formula; symmetry; case; expt.; theory; remark; result
hexagonal LaBr3; -; Se_Br, 1 in 18; undoped LaBr3 (P63/m): optical gap = 5.4 eV (10 K, synchrotron luminescence excitation spectra); DFT (LDA); -; "calculated largest spacing between adjacent energy levels near the Fermi level 2.489 eV; calculated HOMO-LUMO gap 0.368 eV"
Ni6In2C; P4/mmm, No. 123; -; -; MS1; -; density of states N(E) averaged over approximately E_F ± 0.4 eV 0.643 states/eV per atom
Ta2NbIr; P4_2/mmc, No. 131; neutral V_Nb, 32-atom cell; -; DFT-PBEsol; -; density of states N(E) averaged over approximately E_F ± 0.4 eV 0.672 states/eV per atom
Zr4TiAl3; Fmmm, No. 69; -; -; MACE-MPA-0 (machine-learned potential); -; "Voigt–Reuss–Hill shear modulus 49.54 GPa; VRH-averaged elastic modulus E 129.2 GPa; ω_max(Γ) of the simulation cell 270.5 cm^-1; Hill-averaged Poisson ratio 0.304; polycrystalline longitudinal sound velocity 5.792 km s⁻¹; polycrystalline shear wave velocity 3.075 km s⁻¹"
Co2FeAl; Fm-3m; Pb substituting for Co, 1 in 16; -; DFT-PBEsol; doubtful; total spin moment m_s of the cell 39.83 μ_B
Sr2Ni3 (10-10) surface; P-3m1, No. 164; 3.5 Å film; -; PET-OMat-S (machine-learned potential); -; specific surface energy 1.12 J/m^2
La5Ru2Ga; Fmmm; Pb substituting for Ga, 1 in 4; -; DFT-r2SCAN; doubtful: the cells may differ in a second way, such as a distortion that only some of them made, so their differences needn't come from the stated change; density of states N(E) averaged over approximately E_F ± 0.4 eV 0.807 states/eV per atom
VSe5; Cmcm, No. 63; -; -; HSE06+D3(BJ); doubtful: the k-mesh, or the interpolation on it, may be too coarse; density of states N(E) averaged over approximately E_F ± 0.4 eV 0.100 states/eV per atom